formula & symmetry & functional & result & measured \\
\hline
GaAlGeO$_{5}$ & Cc, No. 9 & HSE06 & calculated minimum direct band gap 5.28 eV & - \\
YbNiH$_{3}$ (ytterbium nickel hydride) & Pm$\bar{3}$m, No. 221 & r2SCAN & formation energy -0.5 eV atom⁻¹ & - \\
BaCuScSeS2 & Cmcm & HSE06 & calculated band gap E$_{g}$ 1.6 eV & - \\
CsCuZrSe$_{3}$ (cesium copper zirconium selenide) & Cmcm, No. 63 & r2SCAN+rVV10 & magnetic moment per atom 0.0 μ_B/atom & - \\
RbB3O5 & P41 & r2SCAN & magnetic moment per atom 0.0 μ_B/atom & - \\
M'-lutetium tantalate & P2/c, No. 13 & r2SCAN & static dielectric constant 18 & static permittivity = 16.2 (M'-type fergusonite, P2/a, ceramic, 300 K, infrared reflectivity fit) \\
CdTiS$_{3}$ (cadmium titanium sulfide) & I$\bar{4}$2d, No. 122 & HSE06 & calculated minimum direct band gap 2.82 eV & - \\
Cu$_{2}$ZrS$_{4}$ (copper zirconium sulfide) & P$\bar{3}$m1, No. 164 & anisotropic Eliashberg theory in PBEsol & T$_{c}$ (aniso. Eliashberg) 1.4 K & - \\
Li$_{3}$TlCl$_{6}$ (lithium thallium chloride) & R3, No. 146 & r2SCAN+rVV10 & static dielectric constant 10 & - \\
BiSbBr$_{2}$ & C2/m, No. 12 & r2SCAN+rVV10 & conduction-band effective mass 0.32 mₑ & - \\
Li$_{3}$Pt$_{2}$Sb$_{2}$ (lithium platinum antimonide) & P$\bar{4}$m2, No. 115 & r2SCAN, from the optical spectrum & free-carrier plasma frequency ω$_{p}$ 6.45 eV & - \\
SrPb$_{2}$I$_{6}$ (strontium lead iodide) & P$\bar{3}$1m, No. 162 & HSE06 & calculated minimum direct band gap 3.47 eV & - \\
pyrophyllite-1Tc (AlSi$_{2}$O$_{5}$(OH)) & - & r2SCAN+rVV10 & mean atomic volume 10 Å^3/atom & - \\
Pb$_{3}$Zn$_{17}$S$_{17}$ (lead zinc sulfide) & P3m1, No. 156 & r2SCAN & mean atomic volume 21 Å^3/atom & - \\
LiHgSeBr & Pmm2, No. 25 & a calculation of effective masses (r2SCAN on HSE06's structure, without spin-orbit coupling) & hole effective mass in the lightest direction 0.14 mₑ; separation ΔE between the top valence band and the next lower band at the hole band edge 0.62 eV; smallest vertical gap to the next band up among states near the conduction band edge 1.47 eV; minimum VB1–VB2 splitting over states near the VBM 0.54 eV; r2SCAN mean effective mass m* of the heavier carrier type 0.36 mₑ & - \\
Sb$_{3}$AsO$_{6}$ & P1, No. 1 & rev-vdW-DF2 & mean atomic volume 17 Å^3/atom & - \\